Crystal	Symmetry	System	Method	Remark	Highest optical phonon frequency at Γ [cm^-1]	lab value
In2 Li2 Se3 Te1	No. 5	-	HSE06	without LO-TO splitting	332	-
Co2 Nb5 Ta1	No. 139	-	HSE06	without LO-TO splitting	241	-
Hg5 Se2 Te3	No. 160	-	PBEsol	without LO-TO splitting	165	-
B1 Sb1 Si2	No. 122	-	PBEsol	without LO-TO splitting	704	-
MgIrAgAl	F-43m	on the lattice of MgIrRhAl	HSE06	without LO-TO splitting	363	-
Au3 Ge1 Sr2	No. 166	+1.5% biaxial strain in the (0001) plane	r2SCAN	without LO-TO splitting	140	-
Al1 B2	No. 191	+0.5% uniaxial strain along [0001]	MACE-MPA-0 (machine-learned potential)	without LO-TO splitting	641	unstrained Al1 B2 (hexagonal Al1 B2-type, P6/mmm): highest zone-centre phonon = 980 cm⁻¹ (Raman scattering)
δ-Al3Ni2	P-3m1	-	HISS	without LO-TO splitting	383	-
CaMg5As4	P-3m1	-4.5% biaxial strain in the (10-10) plane, other dimensions held	PBEsol	without LO-TO splitting	314	-
Nb4AuGaC2	P-6m2	-	PET-MAD-S 1.6 (machine-learned potential)	without LO-TO splitting	616	-
Al1 Ga3 N3 Sb1	No. 8	+2.4% biaxial strain in the (001) plane, other dimensions held	r2SCAN	without LO-TO splitting	567	-
Mo1 Ta10 W1	No. 12	-1.5% biaxial strain in the (001) plane	r2SCAN	without LO-TO splitting	206	-
In6 P1 Sb5	No. 21	+4.5% shear strain between [100] and [010]	r2SCAN	without LO-TO splitting	289	-
Al1 Cu1 Ni1 Zr1	No. 216	-0.75% biaxial strain in the (001) plane	HSE06	without LO-TO splitting	282	-
Ag1 Lu1 Se3 Sr1	No. 63	-	PBEsol	without LO-TO splitting	188	-
Ag1 Ba1 Lu1 Se3	No. 63	-	PBEsol	without LO-TO splitting	185	-
Ge3 Pt1 Sr1	No. 107	at 5 GPa	r2SCAN	without LO-TO splitting	249	-
Cu2Co2PtNi	P4/mmm	-	SevenNet-l3i5 (machine-learned potential)	without LO-TO splitting	305	-
SrV2O6	C2/m	+2.4% biaxial strain in the (010) plane	PBEsol	without LO-TO splitting	921	-
Ge1 Sc4 Se2 Te1	No. 10	-	PBEsol	without LO-TO splitting	265	-
AgAuI2	P63/mmc	-	r2SCAN	without LO-TO splitting	206	-
Al1 In2 La1	No. 123	-	PET-OMAD-S (machine-learned potential)	without LO-TO splitting	184	-
Cu1 Ge1 Ti2	No. 123	-	r2SCAN	without LO-TO splitting	328	-
Ga1 Ge1 Ru4 Zn2	No. 123	-	PBEsol	without LO-TO splitting	268	-